DFT results

## ilmenite-type sodium niobate [R-3, no. 148]
DFT-LDA results
remark: doubtful: it includes the strain energy of another functional's geometry
ΔE_f: -2.84 eV/atom
lab value: NaNbO3 (rhombic, Pbcm): formation enthalpy = -1325 kJ/mol, or -2.747 eV/atom (298 K)

## trigonal GaInP2 [P3m1, no. 156]
DFT (PBE) results
θ_D from elastic constants: 340.7 K

## molybdenum diselenide (MoSe2), ultrathin sheet, strained +0.5% along both in-plane axes
DFT (PBEsol) results
calculated direct gap E_g,dir: 1.529 eV

## trigonal Ga2S2Se [P-3m1, no. 164], under 4 GPa pressure
DFT-LDA results
density of states within about 0.2 eV of the Fermi energy: 0.451 states/eV per atom

## rhombohedral N7Sc6Y [R-3m, no. 166]
DFT-LDA results
cell volume per atom: 11.3 Å³ per atom

## orthorhombic HZO (HfZrO4) [Pmmn, no. 59]
PW91 results
cell volume per atom: 11.4 Å³ per atom

## SnSe, sheet
HSE06@PBE results
calculated energy band gap: 1.18 eV

## PtNiAl2 [Pmn21], -2% biaxial strain in the (100) plane
DFT (PBE) results
cell volume per atom: 13.7 Å³ per atom

## trigonal CdSe2Zn [P3m1, no. 156]
B3LYP results
calculated energy band gap: 1.93 eV
lab value: CdSe2Zn (alloy, F-43m): band gap = 2.1 eV (experimental value quoted from Adachi's 2009 compilation)

## tetragonal Ba2O6PTa [P4/mmm, no. 123]
DFT-LDA results
softest optical mode frequency at q = 0 (negative if unstable): -645.3 cm⁻¹

## tetragonal Al2AsP [P-4m2, no. 115]
DFT (PBE) results
cell volume per atom: 22.2 Å³ per atom

## orthorhombic NbSi6TaW [Fmm2, no. 42]
rev-vdW-DF2 results
density of states within about 0.2 eV of the Fermi energy: 0.261 states/eV per atom